{"compound": "Fe3CoNi2", "space_group": "P4/mmm", "method": "r2SCAN", "remark": "without LO-TO splitting", "maximum zone-center phonon frequency (no LO-TO splitting) [cm^-1]": 316}
{"compound": "tetragonal HfZrRuZn", "space_group": "I4/mmm", "method": "HISS", "remark": "without LO-TO splitting", "maximum zone-center phonon frequency (no LO-TO splitting) [cm^-1]": 243}
{"compound": "ZrZnGa", "space_group": "C2/m", "method": "SevenNet-0 (machine-learned potential)", "remark": "without LO-TO splitting", "maximum zone-center phonon frequency (no LO-TO splitting) [cm^-1]": 215}
{"compound": "tetragonal Mg3Sc4Cu", "space_group": "P4/mmm", "method": "SevenNet-0 (machine-learned potential)", "remark": "doubtful: it relaxed to a cell whose proportions differ from the given one's by over 8%; without LO-TO splitting", "maximum zone-center phonon frequency (no LO-TO splitting) [cm^-1]": 189}
{"compound": "cubic Hf3NbCN3", "space_group": "Pm-3m", "method": "SOGGA", "remark": "without LO-TO splitting", "maximum zone-center phonon frequency (no LO-TO splitting) [cm^-1]": 611}
{"compound": "trigonal Sr3Ga3Ge2SbO14", "space_group": "P321", "system": "(0001) biaxial strain, ε = +1.5%", "method": "r2SCAN", "remark": "without LO-TO splitting", "maximum zone-center phonon frequency (no LO-TO splitting) [cm^-1]": 822}
{"compound": "monoclinic SnTiO3", "space_group": "P2_1/m", "system": "+2.4% biaxial strain in (010), no Poisson relaxation", "experiment": "unstrained SnTiO3 (R-3): highest zone-centre phonon 706 cm⁻¹ (powder, 300 K, Raman)", "method": "rVV10", "remark": "without LO-TO splitting", "maximum zone-center phonon frequency (no LO-TO splitting) [cm^-1]": 748}
{"compound": "Ag2CdSiS4", "space_group": "Pmn21", "system": "+1.6% biaxial strain in the (010) plane, other dimensions held", "method": "HSE06", "remark": "without LO-TO splitting", "maximum zone-center phonon frequency (no LO-TO splitting) [cm^-1]": 515}
{"compound": "tetragonal Mg3Cu2In", "space_group": "P4/mmm", "system": "(001) biaxial strain, ε = -0.75%", "method": "HSE06", "remark": "doubtful: this method may have relaxed the cell to another structure than the given one; without LO-TO splitting", "maximum zone-center phonon frequency (no LO-TO splitting) [cm^-1]": 255}
{"compound": "rhombohedral Be2CdZn2S5", "space_group": "R3m", "system": "+3% biaxial strain in (11-20), no Poisson relaxation", "method": "PBEsol", "remark": "without LO-TO splitting", "maximum zone-center phonon frequency (no LO-TO splitting) [cm^-1]": 585}
{"compound": "h-boron nitride", "space_group": "P6_3/mmc", "experiment": "highest zone-centre phonon 1366 cm⁻¹ (hexagonal, AA' stacking, Raman spectroscopy)", "method": "rev-vdW-DF2", "remark": "without LO-TO splitting", "maximum zone-center phonon frequency (no LO-TO splitting) [cm^-1]": 1339}
{"compound": "orthorhombic VO2At", "space_group": "Cmcm", "method": "rVV10", "remark": "without LO-TO splitting", "maximum zone-center phonon frequency (no LO-TO splitting) [cm^-1]": 621}
{"compound": "rhombohedral CuGaW2O6", "space_group": "R3", "system": "(0001) biaxial strain, ε = +0.8%", "method": "PBEsol", "remark": "without LO-TO splitting", "maximum zone-center phonon frequency (no LO-TO splitting) [cm^-1]": 634}
{"compound": "triclinic HgAsAlSeTe3", "space_group": "P1", "method": "PET-OMAD-S (machine-learned potential)", "remark": "without LO-TO splitting", "maximum zone-center phonon frequency (no LO-TO splitting) [cm^-1]": 378}
{"compound": "dhcp palladium", "space_group": "P6_3/mmc", "system": "uniaxial [11-20] strain of +1.6%", "method": "HSE12s", "remark": "without LO-TO splitting", "maximum zone-center phonon frequency (no LO-TO splitting) [cm^-1]": 223}
{"compound": "tetragonal Ta2CoRu5", "space_group": "I4/mmm", "system": "pressure: 3 GPa", "method": "MACE-MPA-0 (machine-learned potential)", "remark": "without LO-TO splitting", "maximum zone-center phonon frequency (no LO-TO splitting) [cm^-1]": 237}
{"compound": "monoclinic TiNbSe4", "space_group": "P2/m", "system": "(001) biaxial strain, ε = +1%", "method": "r²SCAN+D3(BJ)", "remark": "without LO-TO splitting", "maximum zone-center phonon frequency (no LO-TO splitting) [cm^-1]": 309}
{"compound": "monoclinic Ba2Sn3O8", "space_group": "C2/m", "system": "(001) biaxial strain, ε = -1.5%", "method": "SevenNet-l3i5 (machine-learned potential)", "remark": "without LO-TO splitting", "maximum zone-center phonon frequency (no LO-TO splitting) [cm^-1]": 583}
{"compound": "trigonal BaPb2S3", "space_group": "P-3m1", "method": "PBEsol", "remark": "without LO-TO splitting", "maximum zone-center phonon frequency (no LO-TO splitting) [cm^-1]": 239}
{"compound": "tetragonal SiGe9", "space_group": "I-4m2", "system": "uniaxial [110] strain of +1.6%", "method": "r2SCAN", "remark": "without LO-TO splitting", "maximum zone-center phonon frequency (no LO-TO splitting) [cm^-1]": 394}
{"compound": "trigonal Zn3Se2Te", "space_group": "P3m1", "method": "Stillinger-Weber (force field)", "remark": "without LO-TO splitting", "maximum zone-center phonon frequency (no LO-TO splitting) [cm^-1]": 325}
{"compound": "monoclinic SbP5", "space_group": "Cm", "method": "PET-MAD-S 1.6+D3(BJ) (machine-learned potential)", "remark": "without LO-TO splitting", "maximum zone-center phonon frequency (no LO-TO splitting) [cm^-1]": 432}
{"compound": "tetragonal CdHgS2", "space_group": "P-4m2", "system": "pressure: 2 GPa", "method": "PBEsol", "remark": "without LO-TO splitting", "maximum zone-center phonon frequency (no LO-TO splitting) [cm^-1]": 292}
{"compound": "cubic MgHfPd2", "space_group": "Fm-3m", "method": "PBEsol", "remark": "without LO-TO splitting", "maximum zone-center phonon frequency (no LO-TO splitting) [cm^-1]": 269}